hybrid DFT (HSE06) predicts that TiGaSi (#63) (pressurized to 3 GPa) (remark: without LO-TO splitting) has an ω_max(Γ) of 414 cm⁻¹.
DFT (r2SCAN) gives Na4InI5 (Immm) (on the lattice of Na4AgI5) (remark: without LO-TO splitting) an ω_max(Γ) of 173 cm⁻¹.
PET-MAD-S 1.6 (machine-learned potential) gives RbCaH2F (#123) (remark: without LO-TO splitting) an ω_max(Γ) of 1159 cm⁻¹.
rVV10 predicts that NiCoS2 (P-4m2) (remark: not the ground state; without LO-TO splitting) has an ω_max(Γ) of 327 cm⁻¹.
BEEF-vdW gives HfPt3 (Pm-3m) (on the lattice of VPt3) (remark: without LO-TO splitting) an ω_max(Γ) of 194 cm⁻¹.
DFT (PBEsol) gives InGa3AsP3 (#160) (remark: without LO-TO splitting) an ω_max(Γ) of 367 cm⁻¹.
EAM (force field) gives TiCo4Pt (#216) (remark: without LO-TO splitting) an ω_max(Γ) of 446 cm⁻¹.
DFT (PBEsol) predicts that ordered AuBr0.25Cl0.75 (#38) (remark: without LO-TO splitting) has an ω_max(Γ) of 344 cm⁻¹.
DFT (r2SCAN) predicts that SnGeSi (#12) (ε_biax = -2.4% in the (100) plane) (remark: without LO-TO splitting) has an ω_max(Γ) of 461 cm⁻¹.
DFT (r2SCAN) gives Rb2SrCd2S4 (#12) (+2% biaxial strain parallel to (001), zero out-of-plane strain) (remark: without LO-TO splitting) an ω_max(Γ) of 287 cm⁻¹.
hybrid DFT (HSE06) predicts that KNa2VO4 (I-42m) (at 7.5 GPa) (remark: without LO-TO splitting) has an ω_max(Γ) of 887 cm⁻¹.
MACE-MPA-0 (machine-learned potential) predicts that Pt2Cu2AsPS4 (#8) (remark: without LO-TO splitting) has an ω_max(Γ) of 405 cm⁻¹.
DFT (PBEsol) predicts that M'-lutetium tantalate (remark: without LO-TO splitting) has an ω_max(Γ) of 807 cm⁻¹.
DFT (PBEsol) gives Ba2AsI (R3m) (remark: without LO-TO splitting) an ω_max(Γ) of 144 cm⁻¹.
DFT (PBEsol) gives AcAgOSe (#129) (+1.5% biaxial strain parallel to (110), zero out-of-plane strain) (remark: without LO-TO splitting) an ω_max(Γ) of 409 cm⁻¹.
DFT (PBEsol) gives RaSr2Se3 (#164) (ε_biax = -1% in the (11-20) plane) (remark: without LO-TO splitting) an ω_max(Γ) of 178 cm⁻¹.
DFT (PBEsol) gives orthorhombic iron(II) disulfide (pressurized to 2 GPa) (remark: without LO-TO splitting) an ω_max(Γ) of 489 cm⁻¹. Experiment gives FeS2 (Pnnm) at ambient pressure a highest zone-centre phonon of 455 cm⁻¹ (Raman scattering).
DFT (r2SCAN) predicts that RbLiI2O6 (#6) (remark: without LO-TO splitting) has an ω_max(Γ) of 820 cm⁻¹.
hybrid DFT (HSE06) gives VGaF6 (R-3) (+0.75% biaxial strain in the (0001) plane) (remark: without LO-TO splitting) an ω_max(Γ) of 669 cm⁻¹.
DFT (r2SCAN) gives La2Co2GeSi (#99) (remark: without LO-TO splitting) an ω_max(Γ) of 330 cm⁻¹.
DFT (PBEsol) gives Ni2AuAl (#123) (remark: without LO-TO splitting) an ω_max(Γ) of 286 cm⁻¹.
PET-MAD-S 1.6 (machine-learned potential) gives AuBiOTe (#67) (pressurized to 4.5 GPa) (remark: without LO-TO splitting) an ω_max(Γ) of 391 cm⁻¹.
DFT (PBEsol) gives CaYAgTe3 (#63) (remark: without LO-TO splitting) an ω_max(Γ) of 178 cm⁻¹.
EAM (force field) predicts that TaNi (#129) (+1.5% biaxial strain parallel to (001), zero out-of-plane strain) (remark: without LO-TO splitting) has an ω_max(Γ) of 217 cm⁻¹.
HISS predicts that Nb (Fddd) (at 9 GPa) (remark: without LO-TO splitting) has an ω_max(Γ) of 250 cm⁻¹.
MACE-MPA-0 (machine-learned potential) predicts that HfAg5 (P4/mmm) (remark: without LO-TO splitting) has an ω_max(Γ) of 146 cm⁻¹.
DFT (r2SCAN) predicts that Zn3BiI3 (#6) (remark: without LO-TO splitting) has an ω_max(Γ) of 213 cm⁻¹.
DFT (r2SCAN) predicts that AgPbAlTe3 (#8) (remark: without LO-TO splitting) has an ω_max(Γ) of 317 cm⁻¹.
DFT (r2SCAN) predicts that ordered Cd0.25Zn0.75Se (#160) (remark: without LO-TO splitting) has an ω_max(Γ) of 236 cm⁻¹.
DFT (r2SCAN) gives ordered PtIn0.5Ga0.5 (#123) (remark: without LO-TO splitting) an ω_max(Γ) of 183 cm⁻¹.
DFT (PBEsol) predicts that HfSnS2Se2 (#44) (remark: without LO-TO splitting) has an ω_max(Γ) of 317 cm⁻¹.
DFT (PBEsol) gives Ag2Cu2Sn (#107) (remark: doubtful: it relaxed to a cell whose proportions differ from the given one's by over 8%; without LO-TO splitting) an ω_max(Γ) of 178 cm⁻¹.